DFT results

orthorhombic scandium(III) selenide(010) surface (Fddd), d_slab = 10.7 Å by HSE06 -> theoretical smallest direct gap 1.761 eV; vs expt.: bulk Sc2Se3 (Fddd): band gap = 2.13 eV
orthorhombic BCa2FN2(001) surface (Pnma), d_slab = 14.9 Å by HSE06 -> theoretical smallest direct gap 3.497 eV
β-strontium cyanamide(11-20) surface (R-3m), d_slab = 7.9 Å by r2SCAN -> theoretical smallest direct gap 3.254 eV
orthorhombic ZnGeN2 (Pna21), (010) surface, 6.4 Å film by HSE06 -> theoretical smallest direct gap 2.934 eV; vs expt.: bulk ZnGeN2 (Pna21): band gap = 3.2 eV
monoclinic CsSnCl3 (P21/c), (001) surface, 23.0 Å film by HSE06 -> theoretical smallest direct gap 3.430 eV; vs expt.: CsSnCl3 (P21/c): optical gap = 3.33 eV (at room temperature, by UV-visible absorption spectroscopy, on a powder)
trigonal CuScSe2(11-20) surface (P3m1), d_slab = 11.7 Å by HSE06 -> theoretical smallest direct gap 2.079 eV
orthorhombic ordered CdS0.4Se0.6(100) surface (Imm2), d_slab = 6.3 Å by HSE06 -> theoretical smallest direct gap 2.490 eV
Ca2MgWN4 (Pmn21), (110) surface, 9.5 Å film by r2SCAN -> theoretical smallest direct gap 2.453 eV
KPZn, film, in (11-20) orientation,, ~8 Å thick, outermost K replaced by Cs by N12-SX -> theoretical smallest direct gap 1.950 eV
orthorhombic OSY(110) surface (Cmce), d_slab = 7.7 Å by HISS+SOC -> theoretical smallest direct gap 3.654 eV
rhombohedral CoI3 (R-3) by GW (G₀W₀@r2SCAN) -> theoretical smallest direct gap 2.081 eV
rhombohedral Ge2P2Sr (R-3m), nanosheet, 1-layer by BEEF-vdW -> theoretical smallest direct gap 1.083 eV